DFT results

Formula  Symmetry  Case  Theory  Remark  Result  measured
ZrSe2  Fm-3m  -  DFT-r2SCAN  -  ⟨vF⟩ 3.333 10⁵ m/s  -
Ti2Ag  I4/mmm  at 1.5 GPa  DFT-PBEsol  -  ⟨vF⟩ 3.425 10⁵ m/s  -
TiCu  P4/mmm  -  DFT-PBE  -  ⟨vF⟩ 2.991 10⁵ m/s; maximum site-projected spin moment 0.616 μ_B; energy relative to the C2/m phase -94.68 meV atom⁻¹  -
rock-salt EuS  Fm-3m  -  DFT-PBE  -  ⟨vF⟩ 1.458 10⁵ m/s; maximum site-projected spin moment 6.564 μ_B  -
simple cubic Bi  Pm-3m, no. 221  -  WC  doubtful  ⟨vF⟩ 17.26 10⁵ m/s  -
hafnium zirconium nitride (HfZrN2)  P-6m2, no. 187  -  MS2  doubtful  ⟨vF⟩ 4.746 10⁵ m/s  -
CdI2-type GeSe2  -  in the unit cell of SnSe2  rev-vdW-DF2  -  ⟨vF⟩ 3.135 10⁵ m/s  -
SSeTi2  Imm2, no. 44  -  r²SCAN+SOC  -  ⟨vF⟩ 2.323 10⁵ m/s  -
L12 Al3Lu  Pm-3m, no. 221  -  DFT-PBEsol  doubtful  ⟨vF⟩ 7.365 10⁵ m/s  -
GeSi  P63/mmc, no. 194  -  AM05  -  ⟨vF⟩ 11.65 10⁵ m/s; energy relative to the P3m1 phase 241.5 meV atom⁻¹  -
copper indium silicide (CuInSi)  I4mm, no. 107  -  DFT (LDA)  doubtful  ⟨vF⟩ 10.24 10⁵ m/s  -
intermetallic CuAl3  Pm-3m, no. 221  -  DFT-r2SCAN  doubtful  ⟨vF⟩ 13.11 10⁵ m/s  -
intermetallic RbLiAu2  P4/mmm, no. 123  at 2 gigapascals  BLYP  doubtful  ⟨vF⟩ 6.261 10⁵ m/s  -
intermetallic NiAg3  Pmm2, no. 25  -  DFT-PBE  doubtful  ⟨vF⟩ 4.275 10⁵ m/s  -
intermetallic Ca3Pb  Pm-3m, no. 221  -0.8% uniaxial deformation along [001]  DFT-PBE  -  ⟨vF⟩ 2.430 10⁵ m/s; elastic strain energy 0.224 meV atom⁻¹; uniaxial stress (tension positive) -0.328 GPa  -
intermetallic AuCuSnBi  P3m1, no. 156  -  DFT-PBE  doubtful  ⟨vF⟩ 7.938 10⁵ m/s  -
intermetallic AlCu  P4/nmm, no. 129  -  DFT-PBE  doubtful  ⟨vF⟩ 9.132 10⁵ m/s  -
intermetallic NiCu3  Pmm2, no. 25  -  DFT-PBEsol  doubtful  ⟨vF⟩ 4.432 10⁵ m/s  -
PtCu3  Pm-3m  -  revPBE  doubtful  ⟨vF⟩ 5.660 10⁵ m/s  -
sodium thallium selenide (NaTlSe2)  I-4m2, no. 119  -  DFT (LDA)  doubtful  ⟨vF⟩ 9.082 10⁵ m/s  -
CuNi  P-6m2  at 2.5 GPa  DFT-PBE  -  ⟨vF⟩ 3.359 10⁵ m/s  -
manganese telluride (MnTe)  P63/mmc, no. 194  -  DFT (LDA)  -  ⟨vF⟩ 3.278 10⁵ m/s; maximum site-projected spin moment 4.180 μ_B  ordered moment = 4.62 μB (for Mn, at 2 K, by neutron diffraction, on a single crystal)
hcp Hf  P63/mmc, no. 194  -  DFT-PBE  doubtful  ⟨vF⟩ 3.631 10⁵ m/s  -
Cd  Im-3m  -  PW91  doubtful  ⟨vF⟩ 14.03 10⁵ m/s; energy relative to hcp 69.71 meV atom⁻¹  -